When Mn2CoSn3 (Cmmm) is calculated with r²SCAN, the net moment is 1.35 μB/atom. We ran GGA-PBEsol on BaCuPO₄ (I-4) and found that its lowest optical phonon at the zone centre (negative if imaginary) is -79.02 cm⁻¹. We ran HSE on Zr₂InN MAX phase (+0.5% uniaxial deformation along [0001]) and found that its density of states within about 0.2 eV of the Fermi level is 0.342 states/eV per atom, its energy relative to the unstrained cell is 0.251 meV/atom and its uniaxial stress, positive in tension is 0.812 GPa. We ran HSE on Fr₃KBrCl₃ (Amm2) and found that its volume is 44.2 Å³/atom. When PdTl₂Br₄Cl₂ (I4/mmm) is calculated with DFT-LDA, the calculated band gap is 0.20 eV. We ran r²SCAN on FeCo₁₅Ni₄ (P4/mmm) (P = 2.5 GPa) and found that its volume is 10.6 Å³/atom. When Li₅PS (P4/mmm) is calculated with r²SCAN, the hole mass (harmonic mean over directions) is 0.455 m_e. When PdCu₄Mg₃Zn (Fmm2) is calculated with MS1 (remark: doubtful: it includes the strain energy of another functional's geometry), the energy of formation is -0.19 eV/atom. We ran HSE on HfZr₆In (Cmmm) (ordered Cmmm structure) and found that its calculated band gap is 0.00 eV. We ran mBJ on ordered Zr₀.₅Ti₀.₅GeO₄ (I-4) (+1.2% biaxial strain parallel to (001)) and found that its calculated smallest direct gap is 3.592 eV. When D019 MoCo3 (P63/mmc) (-1% uniaxial strain along [1-100]) is calculated with GGA-PBEsol, the mean transverse strain is 0.271 %. When LaSH (P-6m2) is calculated with HSE, the calculated band gap is 2.81 eV. We ran HSE on KMoOsO₆ (P312) (same cell size and shape as KCrOsO₆) and found that its largest spin moment on one atom is 2.156 μB and its median energy of the optical transitions is 6.280 eV. We ran SOGGA on Ti₂IrPtNi₂Ga₂ (P-4m2) (same cell size and shape as Ti₂IrPtNi₂Al₂) and found that its density of states within about 0.2 eV of the Fermi level is 0.824 states/eV per atom. We ran r²SCAN on SrAl2O4 (Ama2) and found that its volume is 13.8 Å³/atom. In experiments on SrAl2O4 (P21), the volume is 13.71 Å³/atom (diffraction). When Ti6In2O (Fm-3m) is calculated with HSE, the energy of formation is -0.77 eV/atom. When NbMoW2Ru4Co8 (I4mm) (at 7.5 GPa) is calculated with AM05, the density of states within about 0.4 eV of the Fermi level is 0.892 states/eV per atom. When HfCrRuAl (F-43m) (under biaxial strain of +2.4% in the (111) plane, other dimensions fixed) is calculated with r²SCAN, the net moment is 0.75 μB/atom. We ran TASK on eriochalcite (H₄CuO₂Cl₂) and found that its largest spin moment on one atom is 0.669 μB. We ran PET-OMat-S (machine-learned potential) on ordered In₀.₅Ga₀.₅Se (Imma) and found that its highest zone-centre vibration of the computed cell is 153.7 cm⁻¹ and its energy relative to the P4/mmm order is -11.77 meV/atom. We ran MS0 on CaPS₃ (R-3) and found that its mean electron mass is 0.92 m_e. When La₃Ag₃Si₂Ge (P-62m) is calculated with HSE, the energy of formation is -0.64 eV/atom. We ran r2SCAN+D3(BJ) on GeHBr₃ (P6₃) and found that its mean electron mass is 0.88 m_e. When PuGa (I4/mmm) is calculated with r²SCAN, the density of states within about 0.2 eV of the Fermi level is 1.495 states/eV per atom, the spin polarisation near the Fermi level is 73.64 % and the largest spin moment on one atom is 5.174 μB.